DFT results

## Al4As3Sb in No. 38
PET-MAD-S 1.6+D3(BJ) (machine-learned potential) results
elastic Debye temperature: 347.3 K

## PbSi5Ge6 in P3m1
SCAN results
remark: doubtful: it includes the strain energy of another functional's geometry
formation energy: 0.13 eV per atom

## K2NiF4-type Sr2ZrO4, uniaxially strained by -2.4% along [001], zero transverse strain
HSE06@PBE results
calculated band gap: 5.02 eV

## LuYIn2O6 in No. 156, under 9 GPa pressure
GGA-PBEsol results
volume: 11.9 Å³ per atom

## ScAlGa2O6 in No. 146
HSE results
calculated band gap: 5.55 eV

## LuAlO3 in R3c, +1.6% biaxial strain in the (0001) plane, other dimensions held
GGA-PBEsol results
lowest optical phonon at the zone centre (negative if imaginary): 102.2 cm⁻¹
mean electronic relative permittivity: 4.187
long-wavelength refractive index (mean over directions): 2.046
birefringence (extraordinary less ordinary index): -0.047
experiment: unstrained LuAlO3 (Pnma): refractive index 1.94 (single crystal, at 365 nm, Ce-activated)

## TiSi2O6 in No. 21
GGA-PBEsol results
remark: doubtful
mean electron effective mass: 3.22 electron masses

## Pt2Ni2SiGe3 in Pm, -2% biaxial strain in the (001) plane
MACE-MPA-0 (machine-learned potential) results
volume: 14.7 Å³ per atom

## RuO4 in C2/c, +1.5% biaxial strain in the (100) plane, other dimensions held
LDA results
energy relative to the unstrained cell: 1.093 meV/atom
mean in-plane stress, positive in tension: 0.854 GPa

## ZrHf3O8 in No. 65
GGA-PBE results
calculated band gap: 3.81 eV

## InGa2AlO6 in No. 146
MACE-MPA-0 (machine-learned potential) results
volume: 10.4 Å³ per atom

## InAlPSb in No. 25, in the unit cell of GaAlPSb
HSE results
calculated smallest direct gap: 1.161 eV

## Ni3Cu3Sn2 in No. 25, +1% equibiaxial strain in (100)
vdW-DF results
calculated band gap: 0.00 eV

## rock-salt lead selenide in No. 225
PET-MAD-S 1.6 (machine-learned potential) results
volume: 29.6 Å³ per atom
experiment: volume 28.67 Å³/atom (298 K, diffraction)

## cubic perovskite SrNbO3
r²SCAN results
remark: doubtful
density of states within about 0.2 eV of the Fermi level: 0.232 states/eV per atom

## ZrMn2 in No. 227, in the unit cell of ZrV2
revPBE results
net magnetic moment: 0.74 μB per atom

## Ge2As2Te5 in No. 164, uniaxial strain ε = +2% along [11-20]
PBE0@PBE results
remark: doubtful: the step to a band edge, which was taken from another method's bands, may not hold here
calculated smallest direct gap: 1.059 eV

## PbSnSeTe in No. 160, -3.6% equibiaxial strain in (0001)
PET-OMat-S (machine-learned potential) results
lowest optical phonon at the zone centre (negative if imaginary): 51.65 cm⁻¹

## B2 NiAl in Pm-3m, -1% uniaxial strain along [110]
GGA-PBEsol results
volume: 11.7 Å³ per atom
experiment: unstrained NiAl (Pm-3m): volume 11.96 Å³/atom (diffraction)

## Cs2BiSbTe4 in No. 12
PET-MAD-S 1.6 (machine-learned potential) results
lowest optical phonon at the zone centre (negative if imaginary): 30.84 cm⁻¹

## LaMnZn2 in No. 123
GGA-PBEsol results
lattice constant a: 3.197 Å
lattice constant c: 7.170 Å
density: 7.357 g/cm³
mean distance to the nearest neighbour: 2.762 Å
shortest distance from La to its first shell of neighbours: 3.197 Å
longest distance from La to its first shell of neighbours: 3.585 Å

## zirconium tetrachloride in No. 13, under 3 GPa pressure
HSE results
calculated band gap: 4.43 eV

## MgCuO2 in No. 99, under 4 GPa pressure
LDA results
remark: doubtful
density of states within about 0.4 eV of the Fermi level: 0.235 states/eV per atom

## CsCl-type lithium auride in No. 221
GGA-PBEsol results
remark: doubtful
volume: 14.3 Å³ per atom